Simulation summary

r²SCAN run on NaCO2 (P21/c) finished: lattice parameter a = 3.419 angstrom, b-axis length = 5.244 angstrom, unit-cell edge length c = 10.32 angstrom, ρ = 2.407 g/cm^3, mean NN distance = 1.522 angstrom, conventional unit cell angle β = 92.03 deg; vs measured: a = 3.482, b = 5.262, c = 10.432 Å (X-ray powder diffraction, on the paper's own axes)
PBEsol run on Si (R-3m), neutral Cu interstitial, +1% biaxial strain in the (111) plane, 32-atom supercell finished: maximum host-atom displacement Δr_max = 0.076 angstrom
PBE run on NbP (P-6m2), (11-20) surface, 8.3 Å film finished: density of states N(E) averaged over approximately EF ± 0.2 eV = 0.548 states/eV per atom
vdW-DF2 run on HfAuGa (P-6m2), (11-20) surface, 4.5 Å film finished: computed E_gap = 0.0 eV
PBE run on Ni3Fe, film with its surfaces parallel to the (111) planes, thickness ~8 Å, Pd replacing the outermost Ni atoms finished: density of states N(E) averaged over approximately EF ± 0.2 eV = 0.778 states/eV per atom, highest spin moment of any atom = 2.987 Bohr magnetons
r²SCAN run on GaAl2As3 (I-4m2), (100) surface, 4.0 Å film finished: computed direct gap Eg,dir = 2.146 eV
MACE-MPA-0 (machine-learned potential) run on ordered W0.5Mo0.5Si2 (C2/m), (100) slab, thickness t = 7.8 Å finished: surface energy per unit area = 2.3 J/m^2
TPSS run on β-TaNO (P21/c), (001) slab, thickness t = 10.3 Å (remark: doubtful: it includes the strain energy of another functional's geometry) finished: surface energy per unit area = 1.7 J/m^2
PBE run on TaWO4 (Cmmm) finished: lattice parameter a = 7.061 angstrom, b-axis length = 7.105 angstrom, unit-cell edge length c = 2.791 angstrom, ρ = 10.17 g/cm^3, mean NN distance = 2.012 angstrom, minimum atomic pair distance r_min = 1.995 angstrom
r2SCAN+D3(BJ) run on Li2SnF6 (P-31m), (10-10) slab, thickness t = 8.7 Å finished: surface energy per unit area = 0.5 J/m^2
SevenNet-l3i5 (machine-learned potential) run on Ga2AlN3 (P3m1), (11-20) slab, thickness t = 8.0 Å finished: surface energy per unit area = 1.9 J/m^2
PBE+D3(BJ) run on CuCl (P42/ncm), two-dimensional crystal, thickness 1 layer finished: cleaving energy = 0.3 J/m^2